First-principles data

| Crystal | Space group | System | Method | Remark | Result | lab value |
|---|---|---|---|---|---|---|
| YAgSe₂ | C2/m, No. 12 | - | r2SCAN meta-GGA | without LO-TO splitting | highest optical phonon frequency at Γ 204 cm-1 | - |
| CuGa₅O₈ | F-43m, No. 216 | - | HSE06 hybrid DFT | doubtful | calculated bandgap 0.31 eV | - |
| Zn₂WO₄ | C2/c, No. 15 | - | DFT-LDA | - | atomic volume 12.9 Å³ per atom | - |
| Sc₂SbAsO₆ | R3m, No. 160 | -0.8% biaxial strain in the (10-10) plane | DFT (PBEsol) | - | lowest optical phonon frequency at Γ (imaginary shown as negative) 45.95 cm-1 | - |
| Y₂Sb | P4/nmm, No. 129 | - | HISS | - | lowest optical phonon frequency at Γ (imaginary shown as negative) 82.89 cm-1 | - |
| Y₃Zn₂CdIn₆ | C2/m, No. 12 | - | HSEsol+SOC | - | atomic volume 22.2 Å³ per atom | - |
| MgCdPb4S2Se4 | Cm | - | DFT (PBEsol) | doubtful | low-frequency dielectric constant 52.9 | - |
| LiZnBiF₆ | P3, No. 143 | - | r2SCAN meta-GGA | - | lowest optical phonon frequency at Γ (imaginary shown as negative) 74.32 cm-1; mean electronic dielectric constant ε_∞ 2.897; long-wavelength index of refraction (isotropic average) 1.702; optical birefringence (extraordinary minus ordinary) 0.006 | - |
| PdO₂F₂ | P-1, No. 2 | - | rVV10 | without LO-TO splitting | highest optical phonon frequency at Γ 1133 cm-1 | - |
| NaAgF₂ | P2₁/m, No. 11 | - | r2SCAN meta-GGA | - | low-frequency dielectric constant 8.9 | - |
| CuZn₂Ga | P4/mmm, No. 123 | - | DFT (PBEsol) | - | formation energy -0.01 eV/atom | - |
| KNaCu₂Br₄ | I222, No. 23 | - | GW (G0W0@r2SCAN) | - | calculated min. direct gap 4.314 eV | - |
| Mg₅PdSn | P4/mmm, No. 123 | - | HSE06 hybrid DFT | doubtful: it includes the strain energy of another functional's geometry | formation energy -0.39 eV/atom | - |
| ordered In₀.₇₅Al₀.₂₅As | Pm, No. 6 | - | DFT (PBEsol) | without LO-TO splitting | highest optical phonon frequency at Γ 334 cm-1 | - |
| Ta3Te | Pm-3n | - | HSE06 hybrid DFT | - | formation energy -0.05 eV/atom | - |
| LuOBr (lutetium oxybromide) | P4/nmm, No. 129 | - | HSE06 hybrid DFT | - | calculated bandgap 5.60 eV | - |
| GeSnS₂Te₂ | P3m1, No. 156 | - | r2SCAN+D3(BJ) | - | formation energy -0.24 eV/atom | - |
| CaZnO₂ | P3₁21, No. 152 | - | HSE06 hybrid DFT | - | calculated min. direct gap 4.019 eV | - |
| ordered Sn₀.₁Ge₀.₂Si₀.₇ | R3m, No. 160 | - | DFT (PBEsol) | - | Hill shear modulus 47.37 GPa; E_VRH 118.5 GPa; c11 144.9 GPa; c12 52.27 GPa; c13 38.51 GPa; c33 165.6 GPa | - |
| β-tellurium trioxide | - | - | r2SCAN meta-GGA | - | a-axis length 4.936 Å; c 13.06 Å; density ρ 6.348 g/cm³; average nearest-neighbor distance ⟨d_NN⟩ 1.914 Å; minimum first-shell distance around Te 1.914 Å; longest Te–X distance (X = first-shell neighbor) 1.914 Å | a = 4.908, c = 13.061 Å (diffraction), density 5.07 g/cm³ |
| B3As2Sb | P3m1 | - | DFT-LDA | - | atomic volume 14.6 Å³ per atom | - |
| Ag3SbO4 | P-43n | -2% uniaxial strain along [110] | PET-OMat-S (machine-learned potential) | - | strain energy per atom 0.531 meV/atom; axial stress under uniaxial loading (tensile positive) -0.687 GPa | - |
| HfZrV₂Si₂ | I4mm, No. 107 | - | DFT (PBEsol) | - | calculated bandgap 0.00 eV | - |
| GaAlSeS | P3m1 | -3% biaxial strain in the (0001) plane, other dimensions held | PBEsol+D3(BJ) | - | strain energy per atom 18.77 meV/atom; average of the two in-plane principal stresses (tension taken as positive) -4.755 GPa | - |